Calculated properties

Within DFT (r2SCAN), the monoclinic BaRuCoO5(010) surface (space group C2/c) (9.3 Å film) (remark: doubtful) is found to have a density of states within about 0.2 eV of the Fermi level of 0.400 states/eV per atom, a spin polarisation near the Fermi level of -49.95 % and a largest spin moment on one atom of 2.787 μB.
Within DFT (LDA), tetragonal K2CdSnS4 (space group I-42m) (remark: doubtful: it includes the strain energy of another functional's geometry) is found to have a formation energy of -0.93 eV per atom.
the tetragonal MoAl(100) surface (space group P4/nmm) (9.6 Å film) was studied in DFT (r2SCAN), where its surface energy equals 2.71 J/m².
the orthorhombic perovskite SrSnO3(001) surface (space group Pnma) (5.7 Å film) was studied in hybrid DFT (HSE06), where its ionization energy equals 6.01 eV. Measurements on SrSnO3 (Pnma) find an ionisation energy of 8.024 eV (film, 11 nm, in situ UPS).
Substitutional N on the P site (site 3 of 4) in rhombohedral AlB3P4 (space group R3m) (1 in 16) was studied in DFT (LDA) (remark: doubtful: it includes the strain energy of another functional's geometry), where its substitution energy equals -3.05 eV.
Within PET-OMat-S (machine-learned potential), the orthorhombic Ta3W3Mo2(100) surface (space group Immm) (8.0 Å film) is found to have a surface energy of 3.47 J/m².
A neutral Ga vacancy (site 3 of 6) in monoclinic Ga6AlN7 (space group Cm) (28-atom cell) was studied in DFT (r2SCAN), where its mean outward shift of the defect site's first shell of neighbours equals 0.188 Å and its largest shift of a host atom equals 0.215 Å.
the tetragonal ZrPt5Zn4(110) surface (space group P4/mmm) (6.1 Å film) was studied in DFT-PBEsol, where its surface energy equals 1.76 J/m².
the Heusler Rh2NiSn(110) surface (4.3 Å film) was studied in HSE12 (remark: doubtful: it includes the strain energy of another functional's geometry), where its surface energy equals 1.23 J/m².
the tetragonal ScCr2Ga4(101) surface (space group I4/mmm) (7.8 Å film) was studied in DFT (r2SCAN) (remark: doubtful), where its mean distance to the nearest neighbour equals 2.529 Å, its distance between the film's outermost nuclei equals 6.735 Å and its shortest distance between two atoms equals 2.446 Å.
orthorhombic ZrTaNbMoS8 (space group Pmm2) was studied in rVV10, where its formation energy equals -1.15 eV per atom.
monoclinic ScBi3O6 (space group P21/c) was studied in SevenNet-l3i5 (machine-learned potential), where its bulk modulus equals 116 GPa.